{"formula": "VCo2Pb", "sg": "Fm-3m, cubic", "xc": "DFT-PBE", "N(E) within ~0.2 eV of E_F [states/eV per atom]": 0.986, "average v_F [10⁵ m/s]": 1.470, "spin polarization P close to the Fermi level [%]": 90.35, "maximum local spin moment [μ_B]": 1.023}
{"formula": "Ag2ZnSiS4", "sg": "I-42m", "xc": "SevenNet-0 (machine-learned potential)", "frequency of the lowest Γ-point optical mode (negative values denote imaginary frequencies) [cm-1]": 44.34}
{"formula": "ScGaP2", "sg": "P3m1, trigonal", "case": "at 6 GPa", "xc": "DFT-PBE", "calculated minimum direct energy gap [eV]": 1.394}
{"formula": "β-HgS", "sg": "F-43m, cubic", "xc": "DFT (r2SCAN)", "V/N [Å^3/atom]": 26.3, "measured": "volume 25.05 Å³/atom (diffraction)"}
{"formula": "ZrSn2S6", "sg": "P-3m1, trigonal", "xc": "DFT (r2SCAN)", "electron effective mass m* [m_e]": 0.63}
{"formula": "ordered W0.75Mo0.25S2", "sg": "Pmm2, orthorhombic", "xc": "rev-vdW-DF2", "remark": "doubtful", "orientationally averaged effective hole mass (harmonic average) [m_e]": 0.716}
{"formula": "HfTi2SiO8", "sg": "Pmmm", "case": "on the lattice of HfTi2GeO8", "xc": "DFT-PBEsol", "average nearest-neighbor distance ⟨d_NN⟩ [Å]": 1.931, "mean Si-site bond distance (CN = 6) [Å]": 1.916}
{"formula": "CaZnPt2F12", "sg": "P-1", "xc": "DFT-PBE", "formation enthalpy [eV/atom]": -2.03}
{"formula": "Zr2HfC3", "sg": "I4/mmm, tetragonal", "case": "using the Zr2TaC3 cell parameters", "xc": "DFT (LDA)", "calculated electronic band gap [eV]": 0.00}
{"formula": "Co3Cu", "sg": "P-6m2, hexagonal", "xc": "DFT (r2SCAN)", "N(E) within ~0.2 eV of E_F [states/eV per atom]": 0.869, "average v_F [10⁵ m/s]": 3.006, "spin polarization P close to the Fermi level [%]": -69.79, "maximum local spin moment [μ_B]": 1.817}
{"formula": "ordered MoS0.5Se1.5", "sg": "P3m1, trigonal", "case": "shear strain of +4.5% between the [1-100] and [11-20] directions", "xc": "DFT (r2SCAN)", "calculated minimum direct energy gap [eV]": 1.292}
{"formula": "ScBiO2Te", "sg": "I4mm", "case": "-3% biaxial strain in the (110) plane", "xc": "DFT-PBEsol", "V/N [Å^3/atom]": 17.1}
{"formula": "Ba2ZrSnO6", "sg": "Fm-3m", "case": "at 6 GPa", "xc": "WC", "calculated minimum direct energy gap [eV]": 4.478, "measured": "BaZr0.5Sn0.5O3 (alloy, Pm-3m) at ambient pressure: band gap 4.2 eV (UV-vis diffuse reflectance at room temperature)"}
{"formula": "Fe2Pt3Ni3", "sg": "P4mm, tetragonal", "case": "(001) plane strained biaxially by +1%", "xc": "DFT-PBEsol", "calculated electronic band gap [eV]": 0.00}
{"formula": "SnPb5C4Ge2", "sg": "P3m1, trigonal", "case": "at 1 GPa", "xc": "DFT (LDA)", "N(E) within ~0.4 eV of E_F [states/eV per atom]": 0.193}
{"formula": "Mg3CuO4", "sg": "Pm-3m, cubic", "case": "(001) plane strained biaxially by -0.5%", "xc": "DFT (r2SCAN)", "N(E) within ~0.2 eV of E_F [states/eV per atom]": 0.169, "E_strained − E_unstrained [meV atom⁻¹]": 0.578, "mean in-plane stress (negative in compression) [GPa]": -1.718}
{"formula": "ordered Cd0.5Hg0.5Se", "sg": "P-4m2, tetragonal", "case": "at 4 GPa", "xc": "vdW-DF-cx", "V/N [Å^3/atom]": 27.1}
{"formula": "GeC", "sg": "Pm, monoclinic", "xc": "DFT-PBE", "V/N [Å^3/atom]": 12.7}
{"formula": "SrTi2HfO6", "sg": "P4/mmm, tetragonal", "xc": "DFT (r2SCAN)", "V/N [Å^3/atom]": 11.5}
{"formula": "SnSrTi2O6", "sg": "P4/mmm", "xc": "MACE-MPA-0 (machine-learned potential)", "frequency of the lowest Γ-point optical mode (negative values denote imaginary frequencies) [cm-1]": -173.4}
{"formula": "LiAgB2H8", "sg": "P3m1", "xc": "DFT-PBEsol", "formation enthalpy [eV/atom]": -0.12}
{"formula": "ordered MnSe0.5Te0.5", "sg": "R3m, rhombohedral", "case": "collinear AFM, moments changing sign from one (10-10) plane to the next", "xc": "DFT-PBE", "maximum local spin moment [μ_B]": 4.025}
{"formula": "InGaAl2Sb4", "sg": "Pmm2", "xc": "DFT-PBEsol", "orientationally averaged effective hole mass (harmonic average) [m_e]": 0.086, "G_VRH [GPa]": 27.06, "Hill Young's modulus E_H [GPa]": 68.88}
{"formula": "baddeleyite-type TiO2", "case": "(001) plane strained biaxially by +1.6%", "xc": "PET-OMat-S (machine-learned potential)", "remark": "doubtful: it relaxed to a cell whose proportions differ from the given one's by over 8%", "V/N [Å^3/atom]": 10.7, "measured": "unstrained TiO2 (P21/c): volume 8.68 Å³/atom (diffraction)"}